Simulation summary

PBEsol, Reuss's bound, as under hydrostatic pressure gives FeOCl in Pmmn a bulk modulus of 7 GPa. Experiment gives FeOCl (Pmmn) a bulk modulus of 45 GPa (FeOCl type, 6 K, XRD equation of state). BEEF-vdW predicts that the potassium niobium oxide KNbO3 in Pm-3m, cubic has a bulk modulus of 167 GPa. Experimentally, KNbO3 (Amm2) has a bulk modulus of 142 GPa (high-pressure X-ray diffraction). r2SCAN+D4, Reuss's bound, as under hydrostatic pressure gives rhombohedral Sb2Te3 in R-3m a bulk modulus of 25 GPa. Measurements on it find a bulk modulus of 36.1 GPa (alpha, rhombohedral, powder, equation of state from earlier experiments). LAK gives monoclinic Cu2GeS3 in Cc a bulk modulus of 74 GPa. MS2 predicts that Be3Mn4Si3O12S in P-43n has a bulk modulus of 122 GPa. When it is measured, the bulk modulus is 111 GPa (helvite, single crystal, single-crystal compression). r2SCAN meta-GGA gives L12 NbRh3 a bulk modulus of 274 GPa. HSEsol gives ferroelectric NaNO2 a bulk modulus of 28 GPa. When it is measured, the bulk modulus is 21.9 GPa (single crystal, X-ray diffraction in a diamond anvil cell). r2SCAN+D4 predicts that calcite (CaCO3) has a bulk modulus of 85 GPa. In the lab, CaCO3 (R-3c) shows a bulk modulus of 76.8 GPa (calcite, isotropic polycrystal average). RPBE gives Eu in Im-3m a bulk modulus of 12 GPa. Measurements on Eu (bcc, Im-3m) find a bulk modulus of 8.3 GPa (300 K). LAK predicts that arcanite (K2SO4) has a bulk modulus of 42 GPa. r2SCAN+D4 predicts that body-centered cubic Na has a bulk modulus of 8 GPa. When it is measured, the bulk modulus is 6.8 GPa (isothermal). rev-vdW-DF2 predicts that c-Si has a bulk modulus of 90 GPa. Experiment gives it a bulk modulus of 99 GPa (experimental reference value). HSE06+D3 gives cubic Cs2KMnF6 a bulk modulus of 39 GPa. optB88-vdW predicts that antifluorite Mg2Ge in Fm-3m, cubic has a bulk modulus of 52 GPa. Measurements on it find a bulk modulus of 54.6 GPa (Voigt average from measured stiffnesses). PBE0 predicts that perovskite EuTiO3 in Pm-3m, cubic has a bulk modulus of 197 GPa. In experiments on it, the bulk modulus is 180.9 GPa (cubic perovskite, powder, 300 K, high-pressure x-ray diffraction). vdW-DF3-opt2 gives K2Hg(CN)4 in Fd-3m, cubic a bulk modulus of 18 GPa.